Relaxed structures from a DFT study of interstitial Ta in Bi2Te3 (R-3m)

They can include metastable forms and reference structures, such as a clean host or a free molecule. Learned potentials proposed many of the starting structures, and made any amorphous part.

A periodic cell (Bi20TaTe30, charge +5), relaxed in r2SCAN+rVV10:
51
Lattice="-10.9873 3.8061 0 -2.1975 6.3435 -10.4599 -2.1975 -8.8809 -10.4599" pbc="T T T"
Bi -8.86 -0.458 -18.752
Bi -13.266 -0.055 -18.806
Te -11.117 -1.395 -17.024
Te -6.611 -1.389 -17.039
Te -13.274 2.49 -17.035
Te -8.836 -2.455 -14.364
Te -4.318 -2.431 -14.358
Te -13.205 -2.498 -14.295
Te -6.567 1.308 -14.274
Te -10.937 1.354 -14.27
Te -13.114 5.156 -14.233
Bi -6.598 -3.78 -12.897
Bi -13.172 0.086 -12.652
Bi -11.056 -3.739 -12.569
Bi -8.832 0.032 -12.553
Bi -6.558 3.747 -12.551
Bi -4.298 0.107 -12.545
Bi -10.902 3.881 -12.492
Bi -13.152 7.661 -12.476
Te -4.426 -5.075 -10.463
Te -6.582 -1.329 -10.454
Te -4.393 2.528 -10.46
Te -13.117 2.566 -10.469
Te -2.199 -8.841 -10.439
Te -8.802 -5.063 -10.438
Te -11.047 -1.259 -10.445
Te -8.759 2.517 -10.441
Te -6.611 6.333 -10.43
Te -10.964 6.369 -10.438
Ta -6.591 -3.842 -9.479
Bi -10.938 1.314 -8.376
Bi -2.142 1.299 -8.397
Bi -8.836 4.977 -8.378
Bi -4.387 5.008 -8.414
Bi -2.231 -6.389 -8.311
Bi -9.151 -2.322 -8.308
Bi -4.008 -2.339 -8.307
Bi -6.559 1.323 -8.339
Te -6.587 -3.799 -6.795
Te -2.132 -3.852 -6.564
Te -8.792 0.045 -6.57
Te -4.364 0.019 -6.58
Te -11.016 3.769 -6.617
Te -6.608 3.762 -6.622
Te -2.236 3.758 -6.627
Te -6.55 -1.258 -3.852
Te -4.392 2.509 -3.903
Te -2.159 -1.259 -3.816
Te -8.776 2.589 -3.806
Bi -6.609 1.237 -2.146
Bi -2.231 1.188 -2.111

A periodic cell (Bi38TaTe57, charge +2, atomic moments summing to 2 μB), relaxed in r2SCAN+rVV10:
96
Lattice="-4.3949 10.1496 -10.4599 -15.3822 3.8061 0 -4.3949 12.687 10.4599" pbc="T T T"
Bi -13.198 12.644 -8.426
Bi -17.606 12.681 -8.433
Bi -8.795 12.694 -8.383
Te -4.383 7.595 -6.712
Te -15.393 11.412 -6.73
Te -10.986 11.413 -6.708
Te -6.575 11.421 -6.718
Te -17.573 15.221 -6.746
Te -13.184 15.184 -6.729
Te -8.808 15.25 -6.73
Te -6.595 6.355 -3.75
Te -13.2 10.169 -3.752
Te -8.793 10.158 -3.75
Te -4.387 10.151 -3.752
Te -6.597 13.985 -3.753
Te -17.591 17.775 -3.764
Te -11.006 6.342 -3.746
Te -17.57 10.158 -3.729
Te -15.416 14 -3.732
Te -10.992 13.998 -3.736
Te -13.184 17.83 -3.724
Te -8.761 17.76 -3.737
Bi -8.787 5.071 -2.08
Bi -10.998 8.884 -2.073
Bi -6.588 8.882 -2.063
Bi -13.194 12.718 -2.074
Bi -8.791 12.7 -2.068
Bi -19.788 16.5 -2.079
Bi -13.183 5.09 -2.009
Bi -4.383 5.123 -2.032
Bi -15.355 8.889 -2.027
Bi -17.592 12.687 -2.044
Bi -15.448 16.523 -2.027
Bi -10.888 16.506 -1.99
Bi -6.576 16.494 -2.026
Bi -17.598 20.259 -1.997
Bi -8.738 20.259 -2.006
Bi -13.158 20.316 -1.833
Te -8.796 7.582 -0.051
Te -11.021 11.434 -0.053
Te -10.976 3.826 0.024
Te -6.594 3.81 0.003
Te -2.21 3.792 -0.02
Te -13.165 7.626 0.012
Te -4.413 7.629 0.008
Te -15.362 11.414 0.01
Te -6.584 11.44 -0.047
Te -17.601 15.243 -0.003
Te -13.178 15.231 0
Te -8.799 15.218 0
Te -19.764 19.013 0.006
Te -15.392 19.017 0.042
Te -10.958 19.017 0.044
Te -21.99 22.843 -0.009
Te -17.561 22.825 -0.008
Te -13.179 22.868 0.046
Bi -8.821 10.14 1.805
Bi -15.383 6.333 2.011
Bi -10.973 6.279 2.006
Bi -6.657 6.294 2.01
Bi -17.607 10.15 2.02
Bi -13.236 10.195 2.011
Bi -4.384 10.197 2
Bi -11.089 13.947 1.989
Bi -6.531 13.932 2.034
Bi -15.402 13.961 2.027
Bi -19.764 21.571 2.046
Bi -8.784 17.734 2.068
Bi -17.569 17.761 2.075
Bi -13.184 17.751 2.066
Bi -15.386 21.572 2.062
Bi -10.979 21.566 2.067
Te -15.388 8.879 3.706
Te -10.921 8.913 3.728
Te -6.671 8.923 3.727
Te -8.798 12.597 3.717
Te -17.601 12.684 3.707
Te -13.214 12.697 3.739
Te -10.981 16.454 3.737
Te -6.56 16.458 3.734
Te -13.182 20.291 3.748
Te -19.767 16.484 3.766
Te -15.381 16.472 3.754
Te -17.585 20.3 3.751
Ta -8.789 10.154 5.258
Te -10.937 11.394 6.724
Te -6.634 11.405 6.723
Te -13.163 15.204 6.73
Te -8.791 15.268 6.731
Te -19.782 19.036 6.746
Te -15.368 11.431 6.754
Te -17.574 15.23 6.757
Bi -15.354 13.962 8.441
Bi -10.923 14.012 8.454
Bi -6.605 14.025 8.456
Te -4.413 12.68 10.45

A periodic cell (Bi20TaTe30, charge +5), relaxed in HSE06:
51
Lattice="-10.9873 3.8061 0 -2.1975 6.3435 -10.4599 -2.1975 -8.8809 -10.4599" pbc="T T T"
Bi -13.166 -0.036 -18.863
Bi -8.775 -0.14 -18.835
Te -13.239 2.505 -17.196
Te -6.638 -1.361 -17.102
Te -10.993 -1.301 -17.091
Te -13.195 -2.53 -14.305
Te -8.835 -2.502 -14.285
Te -4.412 -2.443 -14.31
Te -11.034 1.262 -14.319
Te -13.126 5.079 -14.282
Te -6.608 1.434 -14.163
Te -8.571 5.023 -14.171
Bi -13.322 -0.017 -12.659
Bi -6.624 -3.753 -12.595
Bi -8.992 -0.064 -12.553
Bi -10.964 3.713 -12.622
Bi -11.037 -3.8 -12.511
Bi -4.291 -0.002 -12.488
Bi -13.095 7.474 -12.496
Bi -6.492 3.868 -12.178
Te -4.442 -5.154 -10.547
Te -8.779 -5.086 -10.5
Te -6.627 -1.233 -10.514
Te -13.173 2.565 -10.544
Te -10.988 6.315 -10.469
Te -11.044 -1.244 -10.449
Te -8.818 2.512 -10.372
Te -4.372 2.503 -10.367
Te -2.236 6.333 -10.418
Te -6.577 6.397 -10.369
Bi -4.433 -2.559 -8.856
Bi -2.31 -6.613 -8.518
Bi -9 -2.385 -8.503
Bi -6.687 1.259 -8.435
Bi -2.029 1.324 -8.387
Bi -10.947 1.398 -8.336
Bi -4.4 4.964 -8.305
Bi -8.725 5.059 -8.292
Te -4.4 -0.22 -6.759
Te -6.638 -3.757 -6.651
Te -8.875 -0.02 -6.67
Te -2.34 -3.748 -6.632
Te -6.625 3.707 -6.612
Te -2.173 3.747 -6.618
Te -10.966 3.808 -6.594
Ta -4.51 -2.685 -5.394
Te -2.284 -1.329 -3.766
Te -4.401 2.611 -3.838
Te -8.783 2.554 -3.738
Bi -2.258 1.304 -2.149
Bi -6.539 1.495 -1.961

A periodic cell (Bi20TaTe30, charge +4, net moment 1 μB), relaxed in HSE06:
51
Lattice="-10.9873 3.8061 0 -2.1975 6.3435 -10.4599 -2.1975 -8.8809 -10.4599" pbc="T T T"
Bi -13.174 -0.034 -18.877
Bi -8.766 -0.041 -18.786
Te -13.238 2.502 -17.193
Te -6.622 -1.352 -17.101
Te -11.006 -1.289 -17.089
Te -13.2 -2.538 -14.305
Te -8.837 -2.496 -14.297
Te -4.407 -2.456 -14.296
Te -11.039 1.268 -14.342
Te -13.145 5.073 -14.273
Te -6.608 1.456 -14.151
Te -8.628 5.015 -14.172
Bi -6.623 -3.75 -12.61
Bi -8.965 -0.053 -12.553
Bi -13.288 -0.02 -12.645
Bi -11.019 3.695 -12.623
Bi -11.034 -3.791 -12.515
Bi -4.324 0.004 -12.465
Bi -13.077 7.476 -12.488
Bi -6.555 3.864 -12.154
Te -4.443 -5.169 -10.577
Te -6.657 -1.24 -10.56
Te -8.781 -5.088 -10.494
Te -11.018 -1.263 -10.456
Te -13.179 2.538 -10.546
Te -10.991 6.316 -10.475
Te -8.829 2.513 -10.386
Te -4.362 2.485 -10.374
Te -2.241 6.333 -10.439
Te -6.577 6.413 -10.357
Bi -4.454 -2.615 -8.785
Bi -2.29 -6.553 -8.514
Bi -6.699 1.247 -8.474
Bi -8.929 -2.418 -8.444
Bi -2.049 1.302 -8.381
Bi -10.987 1.359 -8.32
Bi -4.395 4.999 -8.324
Bi -8.721 5.073 -8.289
Te -2.391 -3.774 -6.761
Te -4.412 -0.212 -6.785
Te -6.575 -3.733 -6.67
Te -8.863 -0.016 -6.663
Te -6.613 3.704 -6.639
Te -2.183 3.74 -6.634
Te -10.969 3.781 -6.594
Ta -4.418 -2.549 -5.245
Te -2.254 -1.369 -3.799
Te -4.399 2.597 -3.831
Te -8.769 2.551 -3.738
Bi -2.254 1.287 -2.145
Bi -6.531 1.459 -1.956

A periodic cell (Bi20TaTe30, charge +2, net moment 3 μB), relaxed in HSE06:
51
Lattice="-10.9873 3.8061 0 -2.1975 6.3435 -10.4599 -2.1975 -8.8809 -10.4599" pbc="T T T"
Bi -13.168 -0.008 -18.895
Bi -8.778 -0.04 -18.866
Te -13.212 2.512 -17.195
Te -11.004 -1.274 -17.125
Te -6.614 -1.309 -17.138
Te -13.187 -2.492 -14.275
Te -8.795 -2.446 -14.274
Te -4.381 -2.437 -14.268
Te -11.01 1.321 -14.286
Te -13.125 5.104 -14.26
Te -6.57 1.457 -14.184
Te -8.636 5.053 -14.194
Bi -6.606 -3.725 -12.568
Bi -13.226 0.025 -12.593
Bi -11.005 -3.755 -12.519
Bi -8.874 0.026 -12.53
Bi -4.322 0.049 -12.493
Bi -10.984 3.765 -12.533
Bi -13.12 7.546 -12.519
Bi -6.533 3.861 -12.303
Te -2.219 -8.858 -10.473
Te -8.773 -5.064 -10.502
Te -4.421 -5.106 -10.522
Te -10.981 -1.241 -10.477
Te -6.606 -1.205 -10.489
Te -13.169 2.567 -10.513
Te -10.992 6.36 -10.502
Te -4.35 2.521 -10.396
Te -8.801 2.555 -10.41
Te -6.579 6.418 -10.393
Bi -4.397 -2.589 -8.558
Bi -2.249 -6.472 -8.485
Bi -8.837 -2.455 -8.433
Bi -6.62 1.247 -8.427
Bi -10.966 1.329 -8.373
Bi -2.117 1.29 -8.368
Bi -4.388 5.042 -8.365
Bi -8.751 5.08 -8.333
Te -2.235 -3.844 -6.711
Te -8.824 -0.017 -6.671
Te -6.606 3.77 -6.658
Te -2.176 3.786 -6.665
Te -6.636 -3.802 -6.63
Te -4.409 0.071 -6.614
Te -10.977 3.772 -6.628
Ta -4.406 -2.497 -5.423
Te -2.242 -1.293 -3.841
Te -8.761 2.591 -3.765
Te -4.374 2.657 -3.816
Bi -2.237 1.338 -2.093
Bi -6.543 1.417 -2.035

A periodic cell (Bi20TaTe30, net moment 1 μB), relaxed in HSE06:
51
Lattice="-10.9873 3.8061 0 -2.1975 6.3435 -10.4599 -2.1975 -8.8809 -10.4599" pbc="T T T"
Bi -13.173 0.001 -18.928
Bi -8.782 0.014 -18.908
Te -6.617 -1.288 -17.178
Te -10.999 -1.246 -17.17
Te -13.233 2.508 -17.218
Te -8.835 2.537 -16.995
Te -13.185 -2.514 -14.282
Te -8.602 4.988 -14.27
Te -4.39 -2.464 -14.243
Te -8.769 -2.431 -14.247
Te -10.997 1.319 -14.234
Te -6.568 1.505 -14.229
Te -13.13 5.073 -14.231
Bi -13.217 -0.004 -12.563
Bi -13.166 7.578 -12.557
Bi -11.004 -3.753 -12.534
Bi -6.595 -3.73 -12.518
Bi -8.814 0.06 -12.511
Bi -4.352 0.058 -12.497
Bi -10.982 3.77 -12.471
Bi -6.51 3.925 -12.326
Te -4.426 -5.207 -10.608
Te -8.777 -5.082 -10.519
Te -10.965 -1.26 -10.5
Te -13.183 2.545 -10.508
Te -11.032 6.366 -10.517
Te -6.569 -1.203 -10.41
Te -4.357 2.51 -10.412
Te -8.777 2.56 -10.411
Te -6.598 6.427 -10.396
Bi -2.247 -6.419 -8.49
Bi -4.344 -2.695 -8.423
Bi -8.784 -2.514 -8.417
Bi -6.567 1.217 -8.387
Bi -10.977 1.296 -8.371
Bi -8.771 5.088 -8.362
Bi -4.411 5.066 -8.394
Bi -2.196 1.286 -8.334
Te -8.806 -0.048 -6.678
Te -6.619 3.813 -6.676
Te -2.188 3.807 -6.689
Te -2.18 -3.898 -6.603
Te -10.999 3.751 -6.644
Te -4.436 0.281 -6.364
Ta -4.403 -2.387 -5.609
Te -2.263 -1.33 -3.952
Te -8.759 2.573 -3.789
Te -4.393 2.679 -3.794
Bi -2.253 1.332 -2.071
Bi -6.564 1.351 -2.099
Te -0.025 0.019 -0.049

A periodic cell (Bi20TaTe30, charge -3), relaxed in HSE06:
51
Lattice="-10.9873 3.8061 0 -2.1975 6.3435 -10.4599 -2.1975 -8.8809 -10.4599" pbc="T T T"
Bi -13.223 -0.074 -18.875
Bi -8.784 0.132 -18.915
Te -13.254 2.549 -17.301
Te -10.984 -1.271 -17.168
Te -6.6 -1.218 -17.22
Te -13.212 -2.573 -14.375
Te -8.838 -2.513 -14.411
Te -4.491 -2.474 -14.44
Te -11.063 1.411 -14.437
Te -6.673 1.378 -14.357
Te -13.101 5.102 -14.271
Te -8.828 5.115 -14.23
Bi -13.228 0.045 -12.773
Bi -8.862 -0.013 -12.696
Bi -4.467 0.02 -12.688
Bi -6.681 -3.71 -12.6
Bi -11.025 -3.747 -12.543
Bi -10.921 3.773 -12.527
Bi -13.092 7.479 -12.519
Bi -6.686 3.716 -12.377
Te -2.296 -1.385 -10.788
Te -6.765 -1.186 -10.767
Te -11.067 -1.268 -10.697
Te -4.424 -4.928 -10.562
Te -4.48 2.553 -10.619
Te -8.816 -5.06 -10.522
Te -13.169 -5.048 -10.485
Te -8.798 2.468 -10.47
Te -11.017 6.225 -10.356
Te -6.541 6.304 -10.407
Bi -2.23 -6.375 -8.62
Bi -8.806 -2.474 -8.505
Bi -4.206 -1.939 -8.461
Bi -11.301 1.348 -8.472
Bi -6.095 0.748 -8.398
Bi -2.493 0.868 -8.314
Bi -8.712 5.003 -8.32
Bi -4.392 5.002 -8.318
Te -8.739 -0.007 -6.89
Te -6.604 -3.697 -6.839
Te -6.532 3.687 -6.71
Te -2.183 3.713 -6.685
Te -2.021 -4.011 -6.444
Ta -2.043 -1.245 -6.443
Te -10.648 3.743 -6.135
Te -4.327 0.26 -5.86
Te -8.673 2.442 -3.708
Te -4.416 2.605 -3.674
Te -2.164 -1.259 -3.641
Bi -6.621 1.199 -1.922
Bi -2.208 1.498 -1.912

A periodic cell (Bi20TaTe30, charge -2, net moment 1 μB), relaxed in HSE06:
51
Lattice="-10.9873 3.8061 0 -2.1975 6.3435 -10.4599 -2.1975 -8.8809 -10.4599" pbc="T T T"
Bi -13.19 -0.101 -18.87
Bi -8.755 0.095 -18.88
Te -6.579 -1.298 -17.177
Te -13.209 2.508 -17.227
Te -10.953 -1.277 -17.136
Te -4.454 -2.497 -14.368
Te -10.988 1.36 -14.386
Te -13.174 -2.536 -14.306
Te -8.784 -2.511 -14.313
Te -6.697 1.358 -14.329
Te -13.135 5.104 -14.299
Bi -13.188 0.055 -12.691
Bi -8.816 -0.028 -12.593
Bi -4.48 0.018 -12.636
Bi -10.942 3.795 -12.591
Bi -13.119 7.518 -12.558
Bi -6.616 -3.772 -12.53
Bi -10.985 -3.731 -12.496
Bi -6.699 3.723 -12.388
Te -2.292 -1.297 -10.778
Te -11.03 -1.31 -10.621
Te -6.658 -1.206 -10.607
Te -4.491 2.566 -10.609
Te -8.781 -5.062 -10.467
Te -4.37 -4.973 -10.522
Te -13.161 -5.052 -10.429
Te -8.814 2.468 -10.391
Te -11.02 6.233 -10.362
Te -6.541 6.306 -10.4
Bi -2.187 -6.439 -8.538
Bi -6.558 1.115 -8.466
Bi -8.774 -2.493 -8.445
Bi -4.035 -2.249 -8.415
Bi -11.386 1.323 -8.441
Bi -4.363 4.986 -8.357
Bi -2.466 0.938 -8.347
Bi -8.755 5.046 -8.315
Te -6.535 -3.73 -6.791
Te -8.884 0.035 -6.817
Te -6.556 3.676 -6.697
Te -2.159 3.653 -6.708
Ta -2.038 -1.19 -6.419
Te -2.106 -3.991 -6.34
Te -4.439 0.259 -6.096
Te -10.692 3.842 -6.093
Te -6.621 -1.197 -3.794
Te -8.685 2.462 -3.715
Te -4.394 2.584 -3.711
Te -2.232 -1.222 -3.641
Bi -6.609 1.212 -1.954
Bi -2.207 1.493 -1.903

A periodic cell (Bi20TaTe30, charge +3), relaxed in HSE06:
51
Lattice="-10.9873 3.8061 0 -2.1975 6.3435 -10.4599 -2.1975 -8.8809 -10.4599" pbc="T T T"
Bi -13.173 -0.031 -18.883
Bi -8.756 0.009 -18.802
Te -13.249 2.503 -17.19
Te -10.999 -1.262 -17.097
Te -6.621 -1.332 -17.11
Te -13.204 -2.556 -14.298
Te -8.828 -2.483 -14.296
Te -4.407 -2.462 -14.288
Te -11.033 1.286 -14.344
Te -13.154 5.076 -14.273
Te -8.625 5.036 -14.174
Te -6.586 1.473 -14.139
Bi -6.62 -3.763 -12.61
Bi -13.277 -0.029 -12.646
Bi -8.948 -0.037 -12.551
Bi -11.018 3.718 -12.623
Bi -11.03 -3.791 -12.513
Bi -13.102 7.502 -12.519
Bi -4.318 0.006 -12.441
Bi -6.576 3.899 -12.169
Te -4.438 -5.178 -10.604
Te -6.663 -1.236 -10.558
Te -8.778 -5.092 -10.489
Te -11.001 -1.272 -10.461
Te -13.174 2.527 -10.548
Te -11.006 6.331 -10.476
Te -8.833 2.533 -10.387
Te -4.36 2.493 -10.38
Te -2.239 6.346 -10.445
Te -6.58 6.439 -10.329
Bi -4.453 -2.64 -8.756
Bi -2.293 -6.515 -8.517
Bi -6.697 1.244 -8.487
Bi -8.909 -2.445 -8.421
Bi -2.076 1.289 -8.385
Bi -10.995 1.339 -8.301
Bi -4.398 5.018 -8.324
Bi -8.73 5.092 -8.291
Te -2.403 -3.781 -6.761
Te -4.432 -0.219 -6.79
Te -8.855 -0.018 -6.663
Te -6.556 -3.695 -6.634
Te -6.611 3.718 -6.647
Te -2.19 3.735 -6.641
Te -10.977 3.776 -6.593
Ta -4.409 -2.547 -5.224
Te -2.259 -1.384 -3.846
Te -4.398 2.587 -3.824
Te -8.758 2.554 -3.745
Bi -2.263 1.249 -2.134
Bi -6.53 1.42 -1.963

A periodic cell (Bi20TaTe30, charge +3, net moment 2 μB), relaxed in HSE06:
51
Lattice="-10.9873 3.8061 0 -2.1975 6.3435 -10.4599 -2.1975 -8.8809 -10.4599" pbc="T T T"
Bi -13.174 -0.035 -18.891
Bi -8.769 -0.036 -18.816
Te -13.239 2.509 -17.203
Te -11.003 -1.284 -17.104
Te -6.621 -1.333 -17.108
Te -13.201 -2.536 -14.291
Te -8.83 -2.49 -14.291
Te -4.407 -2.463 -14.291
Te -11.038 1.287 -14.34
Te -13.145 5.078 -14.274
Te -8.661 5.039 -14.16
Te -6.599 1.432 -14.131
Bi -6.621 -3.756 -12.603
Bi -13.276 -0.008 -12.635
Bi -8.945 -0.032 -12.555
Bi -11.021 3.706 -12.6
Bi -11.03 -3.786 -12.504
Bi -4.327 0.014 -12.458
Bi -13.093 7.486 -12.488
Bi -6.553 3.865 -12.2
Te -4.437 -5.154 -10.576
Te -6.658 -1.226 -10.565
Te -8.785 -5.081 -10.486
Te -11.013 -1.261 -10.462
Te -13.176 2.533 -10.544
Te -10.994 6.321 -10.473
Te -8.831 2.528 -10.391
Te -4.362 2.48 -10.37
Te -2.235 6.335 -10.448
Te -6.582 6.41 -10.358
Bi -4.471 -2.61 -8.728
Bi -2.287 -6.525 -8.512
Bi -8.918 -2.427 -8.451
Bi -6.692 1.24 -8.473
Bi -2.077 1.285 -8.38
Bi -10.989 1.354 -8.328
Bi -4.398 5.011 -8.33
Bi -8.732 5.07 -8.302
Te -2.361 -3.784 -6.774
Te -4.421 -0.176 -6.8
Te -6.586 -3.747 -6.69
Te -8.864 -0.019 -6.66
Te -6.613 3.717 -6.644
Te -2.19 3.744 -6.644
Te -10.969 3.775 -6.594
Ta -4.41 -2.546 -5.232
Te -2.233 -1.339 -3.786
Te -4.398 2.588 -3.826
Te -8.769 2.551 -3.733
Bi -2.251 1.292 -2.118
Bi -6.536 1.432 -1.966

A periodic cell (Bi20TaTe30, charge +1), relaxed in HSE06:
51
Lattice="-10.9873 3.8061 0 -2.1975 6.3435 -10.4599 -2.1975 -8.8809 -10.4599" pbc="T T T"
Bi -13.174 0.006 -18.918
Bi -8.772 -0.011 -18.905
Te -6.619 -1.3 -17.163
Te -11.003 -1.246 -17.155
Te -13.233 2.51 -17.211
Te -8.793 2.527 -17.046
Te -13.187 -2.512 -14.289
Te -8.584 5.041 -14.262
Te -4.388 -2.463 -14.249
Te -8.774 -2.443 -14.247
Te -10.98 1.31 -14.236
Te -6.579 1.526 -14.219
Te -13.131 5.07 -14.247
Bi -13.223 0.003 -12.587
Bi -13.159 7.568 -12.569
Bi -11.01 -3.764 -12.532
Bi -6.594 -3.728 -12.521
Bi -8.832 0.036 -12.51
Bi -4.337 0.05 -12.488
Bi -10.967 3.786 -12.501
Bi -6.528 3.894 -12.298
Te -4.42 -5.218 -10.608
Te -8.781 -5.084 -10.518
Te -10.963 -1.27 -10.476
Te -13.164 2.556 -10.53
Te -11.04 6.366 -10.51
Te -6.553 -1.215 -10.394
Te -4.362 2.515 -10.42
Te -8.79 2.551 -10.404
Te -6.605 6.424 -10.394
Bi -2.257 -6.438 -8.496
Bi -4.31 -2.708 -8.471
Bi -8.818 -2.463 -8.407
Bi -6.579 1.23 -8.422
Bi -10.975 1.324 -8.352
Bi -2.182 1.289 -8.356
Bi -4.414 5.063 -8.378
Bi -8.77 5.1 -8.343
Te -8.809 -0.026 -6.668
Te -6.621 3.805 -6.671
Te -2.192 3.793 -6.688
Te -2.191 -3.911 -6.593
Te -11.009 3.77 -6.634
Te -4.449 0.273 -6.351
Ta -4.387 -2.407 -5.639
Te -2.303 -1.355 -3.929
Te -8.764 2.576 -3.797
Te -4.383 2.701 -3.787
Bi -2.244 1.331 -2.07
Bi -6.555 1.383 -2.082
Te -0.032 0.013 -0.046

A periodic cell (Bi20TaTe30, charge +1, net moment 2 μB), relaxed in HSE06:
51
Lattice="-10.9873 3.8061 0 -2.1975 6.3435 -10.4599 -2.1975 -8.8809 -10.4599" pbc="T T T"
Bi -13.178 -0.006 -18.914
Bi -8.777 -0.039 -18.911
Te -11.005 -1.265 -17.155
Te -6.614 -1.3 -17.156
Te -13.214 2.502 -17.211
Te -8.859 2.495 -17.065
Te -13.178 -2.489 -14.29
Te -8.774 -2.429 -14.255
Te -4.378 -2.446 -14.255
Te -10.988 1.315 -14.233
Te -6.568 1.467 -14.234
Te -8.625 5.05 -14.223
Te -13.123 5.071 -14.24
Bi -13.21 0.017 -12.58
Bi -13.151 7.544 -12.561
Bi -11.009 -3.746 -12.532
Bi -6.595 -3.729 -12.539
Bi -8.826 0.041 -12.497
Bi -4.338 0.042 -12.473
Bi -10.988 3.764 -12.464
Bi -6.518 3.871 -12.368
Te -4.412 -5.2 -10.609
Te -2.219 -8.851 -10.492
Te -8.779 -5.071 -10.515
Te -10.971 -1.252 -10.487
Te -13.181 2.557 -10.506
Te -11.025 6.369 -10.521
Te -6.562 -1.215 -10.404
Te -4.361 2.525 -10.411
Te -8.787 2.555 -10.405
Te -6.601 6.406 -10.409
Bi -2.238 -6.46 -8.498
Bi -4.345 -2.703 -8.44
Bi -8.799 -2.462 -8.423
Bi -6.577 1.229 -8.402
Bi -10.973 1.312 -8.37
Bi -8.774 5.078 -8.36
Bi -4.41 5.06 -8.383
Bi -2.183 1.289 -8.34
Te -8.815 -0.028 -6.661
Te -6.626 3.799 -6.673
Te -2.197 3.807 -6.676
Te -2.169 -3.92 -6.625
Te -11.007 3.759 -6.638
Te -4.428 0.271 -6.423
Ta -4.406 -2.389 -5.595
Te -2.256 -1.316 -3.915
Te -8.775 2.591 -3.788
Te -4.388 2.7 -3.8
Bi -6.565 1.406 -2.062
Bi -2.24 1.373 -2.06

A periodic cell (Bi20TaTe30, charge -1, net moment 2 μB), relaxed in HSE06:
51
Lattice="-10.9873 3.8061 0 -2.1975 6.3435 -10.4599 -2.1975 -8.8809 -10.4599" pbc="T T T"
Bi -13.183 -0.086 -18.875
Bi -8.757 0.018 -18.9
Te -6.563 -1.305 -17.174
Te -13.219 2.491 -17.192
Te -10.943 -1.256 -17.134
Te -13.175 -2.467 -14.251
Te -8.767 -2.507 -14.315
Te -4.416 -2.481 -14.325
Te -10.995 1.323 -14.315
Te -6.702 1.379 -14.292
Te -8.83 5.126 -14.269
Te -13.248 5.154 -14.325
Bi -6.605 -3.783 -12.557
Bi -8.845 -0.016 -12.594
Bi -4.442 0.046 -12.578
Bi -13.234 0.07 -12.584
Bi -10.982 3.806 -12.591
Bi -10.959 -3.742 -12.481
Bi -13.076 7.518 -12.523
Bi -6.698 3.725 -12.417
Te -11.012 -1.346 -10.617
Te -2.325 -1.235 -10.621
Te -4.505 2.566 -10.573
Te -8.775 -5.079 -10.472
Te -4.387 -4.99 -10.468
Te -6.605 -1.254 -10.497
Te -8.925 2.514 -10.468
Te -13.159 -5.052 -10.432
Te -10.959 6.27 -10.412
Te -6.514 6.323 -10.38
Bi -2.175 -6.487 -8.555
Bi -6.774 1.271 -8.535
Bi -8.828 -2.504 -8.446
Bi -4.384 -2.51 -8.416
Bi -2.268 1.048 -8.381
Bi -11.298 1.269 -8.399
Bi -4.35 4.97 -8.356
Bi -8.714 5.124 -8.332
Te -8.923 0.027 -6.772
Te -6.643 -3.795 -6.728
Te -6.559 3.698 -6.69
Te -2.153 3.664 -6.68
Te -4.372 -0.026 -6.557
Te -2.349 -3.834 -6.449
Ta -1.742 -1.086 -6.378
Te -10.501 4.004 -6.015
Te -2.186 -1.226 -3.669
Te -8.66 2.43 -3.697
Te -4.369 2.571 -3.75
Bi -6.571 1.192 -1.973
Bi -2.181 1.381 -2.016

A periodic cell (Bi20TaTe30, charge -1), relaxed in HSE06:
51
Lattice="-10.9873 3.8061 0 -2.1975 6.3435 -10.4599 -2.1975 -8.8809 -10.4599" pbc="T T T"
Te -15.345 1.281 -20.889
Bi -13.181 -0.109 -18.863
Bi -8.751 0.094 -18.86
Te -6.566 -1.314 -17.183
Te -13.206 2.489 -17.223
Te -10.954 -1.272 -17.111
Te -10.997 1.339 -14.353
Te -8.768 -2.511 -14.32
Te -4.433 -2.507 -14.349
Te -6.697 1.357 -14.314
Te -13.153 5.091 -14.341
Te -8.828 5.126 -14.259
Te -13.179 -2.475 -14.25
Bi -8.819 -0.039 -12.587
Bi -4.488 -0.011 -12.612
Bi -13.184 0.063 -12.631
Bi -10.997 3.813 -12.624
Bi -13.105 7.504 -12.615
Bi -6.613 -3.792 -12.537
Bi -10.965 -3.726 -12.494
Bi -6.689 3.723 -12.411
Te -2.329 -1.237 -10.69
Te -11.012 -1.337 -10.629
Te -6.631 -1.22 -10.584
Te -4.478 2.57 -10.605
Te -8.776 -5.077 -10.471
Te -4.387 -4.977 -10.492
Te -8.886 2.494 -10.416
Te -11.012 6.251 -10.396
Te -6.55 6.327 -10.394
Bi -2.177 -6.516 -8.578
Bi -6.734 1.254 -8.626
Bi -8.763 -2.531 -8.425
Bi -2.361 1.011 -8.36
Bi -11.331 1.232 -8.387
Bi -4.37 4.974 -8.369
Bi -8.744 5.108 -8.312
Bi -3.985 -2.284 -8.242
Te -8.893 0.039 -6.812
Te -6.592 -3.773 -6.709
Te -6.567 3.683 -6.716
Te -2.168 3.666 -6.692
Ta -1.913 -1.15 -6.399
Te -4.508 0.165 -6.399
Te -2.149 -3.982 -6.343
Te -10.636 3.944 -6.069
Te -8.682 2.446 -3.731
Te -4.383 2.573 -3.711
Te -2.246 -1.207 -3.65
Bi -6.608 1.201 -1.967
Bi -2.213 1.486 -1.885
